| crystal | symmetry | case | experimental value | functional | remark | highest Γ-point phonon frequency [cm⁻¹] |
|---|---|---|---|---|---|---|
| ScTiCo4 | F-43m | - | - | PBEsol | without LO-TO splitting | 362 |
| PdPtNi2GeSi | P4mm | - | - | HSE06 | without LO-TO splitting | 415 |
| orthorhombic Cu₂GeS₃ (copper germanium sulfide) | Imm2, orthorhombic | +2.4% uniaxial strain along [001], other dimensions held | - | PBEsol | without LO-TO splitting | 375 |
| AgCuBi | C2/m | - | - | PBEsol | without LO-TO splitting | 183 |
| trigonal Mg₂Hg₄STe₅ | P3m1, trigonal | - | - | PET-OMAD-S (machine-learned potential) | without LO-TO splitting | 350 |
| tetragonal ScZr₂MgN | P4/mmm, tetragonal | +2.4% biaxial strain in the (001) plane | - | HSE06 | without LO-TO splitting | 541 |
| monoclinic Lu₆As₂PSb₃ | C2/m, monoclinic | on the lattice of La6As2PSb3 | - | MACE-MPA-0 (machine-learned potential) | without LO-TO splitting | 181 |
| triclinic Au₂InAlS₂Se₂ | P1, triclinic | - | - | HISS | without LO-TO splitting | 426 |
| orthorhombic Sr₄SbCl₅ | Immm, orthorhombic | - | - | BLYP | without LO-TO splitting | 182 |
| kesterite Ag₂ZnGeS₄ | I-4, tetragonal | - | - | PET-MAD-S 1.6 (machine-learned potential) | without LO-TO splitting | 355 |
| rhombohedral Cd₄HgS₂Se₃ | R3m, rhombohedral | - | - | PET-OMAD-S (machine-learned potential) | without LO-TO splitting | 280 |
| K5ClI4 | Immm | - | - | PET-MAD-S 1.6 (machine-learned potential) | without LO-TO splitting | 143 |
| monoclinic Y₂SnTe₄ | C2/m, monoclinic | - | - | MACE-MPA-0 (machine-learned potential) | without LO-TO splitting | 169 |
| trigonal FrRbAg₂Te₂ | P-3m1, trigonal | +2.25% shear strain between [11-20] and [1-100] | - | r2SCAN | without LO-TO splitting | 129 |
| monoclinic In₂S₂Se | Cc, monoclinic | - | - | HISS+SOC | without LO-TO splitting | 375 |
| beta-gallium oxide | - | -1.5% biaxial strain in the (010) plane | unstrained Ga2O3 (β, C2/m): highest zone-centre phonon 772 cm⁻¹ (298 K, Ag(10), highest Raman-active mode) | PBEsol | without LO-TO splitting | 758 |
| ZrGeO4 | C2221 | - | ZrGeO4 (I41/a): highest zone-centre phonon 802 cm⁻¹ (powder, Raman spectroscopy) | rigid-ion Morse (force field) | without LO-TO splitting | 1057 |
| monoclinic Zn₂GaAl | C2/m, monoclinic | - | - | r2SCAN | without LO-TO splitting | 267 |
| monoclinic MgSnF₆ (magnesium hexafluorostannate) | C2/m, monoclinic | - | - | SevenNet-0 (machine-learned potential) | without LO-TO splitting | 613 |
| Ti4IrAu | P4/mmm | on the lattice of Ti4IrCu | - | PET-OMat-S (machine-learned potential) | without LO-TO splitting | 351 |
| tetragonal Ru₃RhSn₈ | P422, tetragonal | +2% biaxial strain in the (100) plane | - | PBEsol | without LO-TO splitting | 220 |
| orthorhombic TiIrAl₄ | Cmmm, orthorhombic | - | - | HSE06 | without LO-TO splitting | 419 |
| monoclinic Ca₂MoO₅ | C2, monoclinic | at 3 GPa | - | HSEsol | without LO-TO splitting | 860 |
| rhombohedral RbB₂NbO₆ | R-3, rhombohedral | on the lattice of KB2NbO6 | - | N12 | without LO-TO splitting | 1270 |